First-principles data

Within GGA-PBE, YScLa2O6 (P21/c) is found to have a calculated band-gap energy of 4.27 eV.

Within GGA-PBEsol, Au2ClBr (Amm2) is found to have a V/N of 20.8 Å^3/atom.

Within GGA-PBE, MgBeSe2 (P63mc) is found to have a heat of formation of -0.92 eV/atom.

Zr4CP4 (I4/mmm) (+1.5% biaxial strain in the (001) plane, other dimensions held) was studied in GGA-PBE, where its calculated band-gap energy equals 0.00 eV.

InGaP2 (P3m1) (+1.6% biaxial strain in the (0001) plane) was studied in GW (G0W0 from LDA), where its calculated minimum direct energy gap equals 0.857 eV. Experimentally, unstrained Ga0.5In0.5P (alloy, F-43m) has a band gap of 1.9 eV (298 K, direct, random alloy (disordered Ga/In)).

Within SCAN, lanthanum lutetium oxide (P3m1) is found to have a heat of formation of -3.84 eV/atom.

MgZn2O3 (Cmc21) (-1.5% biaxial strain in the (001) plane) was studied in PBE+D3(BJ), where its electron effective mass m* equals 0.23 mₑ.

HfTi3Si8 (C222) (-3.6% biaxial strain in the (001) plane) was studied in PET-MAD-S 1.6 (machine-learned potential), where its V/N equals 13.6 Å^3/atom.

CaCu5-type YCo5 (-1.5% biaxial strain in the (0001) plane) was studied in LDA, where its net magnetic moment μ equals 1.08 μ_B/atom. Experiment gives unstrained YCo5 (P6/mmm) a saturation moment per atom of 1.367 μB.

Within PET-OMat-S+D3(BJ) (machine-learned potential), MoSSe (P63mc) (+1.6% uniaxial strain along [1-100]) is found to have an E_strain of 2.509 meV atom⁻¹ and a stress along the uniaxial loading direction (positive for tension) of 2.722 GPa.

Within PET-OMAD-S (machine-learned potential), wurtzite gallium phosphide (-1.2% uniaxial strain along [11-20]) is found to have a V/N of 20.0 Å^3/atom. In the lab, unstrained GaP (F-43m) shows a volume of 20.24 Å³/atom (diffraction).

Ba2HfZrO6 (P4/mmm) (on the lattice of Sr2HfZrO6) was studied in r²SCAN, where its calculated band-gap energy equals 3.97 eV.

Ga4Al4P3As5 (Pm) (+0.8% uniaxial strain along [010]) was studied in GGA-PBEsol, where its V/N equals 21.9 Å^3/atom.

Sc2F3Br3 (R3) was studied in r2SCAN+D3(BJ) (remark: doubtful), where its mh* (harmonic average over directions) equals 0.975 mₑ.

TaSbO5 (Cmcm) (at 4.5 GPa) was studied in GGA-PBE, where its lattice parameter a equals 7.393 Å, its unit-cell parameter b equals 8.987 Å, its cell parameter along the c axis equals 7.429 Å, its crystallographic density Dx equals 5.150 g/cc, its mean distance to the closest neighbouring atom equals 1.884 Å and its minimum first-shell coordination distance d_min of Sb equals 1.858 Å.

Within GGA-PBE, V2CN (P4/mmm) (-1.6% biaxial strain in the (110) plane) is found to have an electronic DOS in a window of about ±0.2 eV centered on the Fermi energy of 0.649 states/eV per atom, a mean carrier speed at the Fermi energy of 4.595 10⁵ m/s, an E_strain of 10.77 meV atom⁻¹ and an average in-plane normal stress (+ tensile, − compressive) of -12.73 GPa.